formula & space group & system & functional & volume [A^3/atom] & experiment \\
\hline
BaYCu2Ga2 & P-3m1 & +1.2% uniaxial strain along [1-100] & r2SCAN meta-GGA & 22.9 & - \\
GaCoF6 & R-3 & -1.5% uniaxial strain along [0001] & CHGNet 0.3.0 (machine-learned potential) & 12.4 & - \\
NaTiSe2 & C2/c & - & PET-OMat-S (machine-learned potential) & 25.8 & - \\
RuCu4Al2 & I4mm & - & BEEF-vdW & 13.5 & - \\
ZnMnAsO & P4/nmm & spins parallel & SOGGA & 17.1 & - \\
LaZnNb2O7Cl & P4/mmm & - & r2SCAN meta-GGA & 14.8 & - \\
TiPt3 & Pmmn & - & EAM (force field) & 15.6 & TiPt3 (P-3m1): volume = 14.61 Å³/atom (diffraction) \\
KMg4PAs2 & P4/mmm & at 4 GPa & PET-OMAD-S (machine-learned potential) & 21.5 & - \\
SiH2Br2 & C2/c & at 4 GPa & HSE06+D3 & 17.6 & - \\
Hf2TiTe6 & C2/m & - & r2SCAN+D3(BJ) & 30.4 & - \\
Co3Al2Si & P-3m1 & - & DFT-LDA & 10.7 & - \\
CdIn2GeAs4 & I-42m & - & MACE-MPA-0 (machine-learned potential) & 28.1 & - \\